Calculated properties

We ran DFT-r2SCAN on Bi2P4O13 in C2/c and found that its volume is 13.9 Å³ per atom. When Bi2P4O13 (C2/c) is measured, the volume is 13.81 Å³/atom (diffraction).
We ran r²SCAN+rVV10 on gallium monochloride (GaCl) in C2/m and found that its volume is 26.6 Å³ per atom.
We ran r²SCAN+rVV10 on YAgTe2 in Pnma and found that its volume is 30.3 Å³ per atom.
We ran DFT-r2SCAN on UCu2Si2 in I4/mmm and found that its volume is 15.9 Å³ per atom. Measurements on it find a volume of 15.75 Å³/atom (diffraction).
When CsNiRu2As3 in Immm is calculated with r²SCAN+rVV10, the volume is 24.4 Å³ per atom.
When AuScSe2 in P63/mmc is calculated with r²SCAN+rVV10, the volume is 25.6 Å³ per atom.
We ran DFT-r2SCAN on YZrSi2 in P21/m and found that its volume is 19.5 Å³ per atom.
When BeNiF6 in P1 is calculated with r²SCAN+rVV10, the volume is 10.1 Å³ per atom.
When ThCl2F2 in R-3m is calculated with r²SCAN+rVV10, the volume is 24.8 Å³ per atom.
When V-phase Ti4Ni4Si7 is calculated with DFT-r2SCAN, the volume is 12.8 Å³ per atom.
We ran DFT-r2SCAN on Ag3Mo2O8 in P-1 and found that its volume is 13.3 Å³ per atom.
We ran DFT-PBE on Ba2Rh in R-3m and found that its volume is 42.9 Å³ per atom.
We ran BEEF-vdW on beta-MgPd3 in Pm-3m and found that its volume is 16.1 Å³ per atom.
When Ni3N in P6322 is calculated with DFT-r2SCAN, the volume is 9.6 Å³ per atom.
We ran DFT-r2SCAN on Pb3ZnSnGe4O14 in C2 and found that its volume is 14.1 Å³ per atom.
We ran r²SCAN+rVV10 on NaPt3O4 in Pm-3n and found that its volume is 11.5 Å³ per atom. When it is measured, the volume is 11.51 Å³/atom (diffraction).
We ran r²SCAN+rVV10 on Hf2Sb in I4/mmm and found that its volume is 21.4 Å³ per atom.
When TiTeS in P3m1 is calculated with r²SCAN+rVV10, the volume is 23.4 Å³ per atom.
We ran DFT-r2SCAN on K3LaF6 in P21/c and found that its volume is 19.8 Å³ per atom.
When CaMn4Al8H in I4/mmm is calculated with DFT-r2SCAN, the volume is 14.6 Å³ per atom.
When Li2TiTeO6 in R-3 is calculated with DFT-r2SCAN, the volume is 10.7 Å³ per atom.
We ran HSE06+D3 on bismuth chloride (BiCl3) in Cmc21 and found that its volume is 25.3 Å³ per atom. Experiment gives BiCl3 (Pna21) a volume of 27.58 Å³/atom (diffraction).
We ran DFT-r2SCAN on wurtzite-derived Mg2PN3 and found that its volume is 10.9 Å³ per atom. As measured, it has a volume of 10.87 Å³/atom (diffraction).
We ran r²SCAN+rVV10 on YbPt in Pm-3m and found that its volume is 20.0 Å³ per atom. In experiments on YbPt (Pnma), the volume is 20.63 Å³/atom (diffraction).